First-principles data

At the DFT (PBEsol) level, ordered CdSe0.8Te0.2 (No. 119) shows a theoretical minimum direct energy gap of 0.364 eV. Measurements on CdSe0.8Te0.2 (alloy, P63mc) find a band gap of 1.56 eV (film, optical absorption). At the PBE0@PBE level, a freestanding sheet of SnS2 shows a theoretical minimum direct energy gap of 3.485 eV. According to GW (G0W0 from PBE), ordered Sn0.5Ge0.5O2 (No. 164) (+2% biaxial strain parallel to (0001)) has a theoretical minimum direct energy gap of 2.181 eV. At the hybrid DFT (HSE06) level, SnSi5 (P3m1) (-2.4% biaxial strain in the (0001) plane) shows a theoretical minimum direct energy gap of 1.295 eV. At the HSE06@PBE level, ordered Na0.5Li0.5IrO2 (No. 10) shows a theoretical minimum direct energy gap of 3.027 eV. According to hybrid DFT (HSE06), ScTlK2Br6 (No. 225) (under an applied pressure of 8 GPa) has a theoretical minimum direct energy gap of 2.634 eV. According to r2SCAN0, ordered BaZr0.5Ti0.5O3 (No. 225) has a theoretical minimum direct energy gap of 4.898 eV. According to HSE06@PBE, GeSiN2O (No. 4) (+0.75% biaxial strain parallel to (100)) has a theoretical minimum direct energy gap of 5.069 eV. At the PBEsol0 level, rock-salt NaCl (Fm-3m) shows a theoretical minimum direct energy gap of 7.159 eV. In the lab, it shows a band gap of 8.6 eV (NaCl structure). At the DFT (r2SCAN) level, GeS2 (No. 137) shows a theoretical minimum direct energy gap of 1.623 eV. According to hybrid DFT (HSE06), Mg2AsCl (No. 160) (+3% biaxial strain parallel to (0001)) has a theoretical minimum direct energy gap of 0.684 eV. According to GLLB-SC, Fe2GeS2Se (No. 7) (uniaxial strain ε = -1.6% along [001]) has a theoretical minimum direct energy gap of 0.562 eV. According to hybrid DFT (HSE06), ordered CdSe0.4Te0.6 (No. 119) (under an applied pressure of 3 GPa) has a theoretical minimum direct energy gap of 1.443 eV. At the HSE06@PBE level, ordered In0.5GaAl0.5O3 (No. 146) shows a theoretical minimum direct energy gap of 4.142 eV. At the DFT (PBE) level, Ge2Bi2Se2Te3 (No. 8) shows a theoretical minimum direct energy gap of 0.283 eV. At the HSEsol level, In2Ge2O5 (P-3m1) shows a theoretical minimum direct energy gap of 1.147 eV.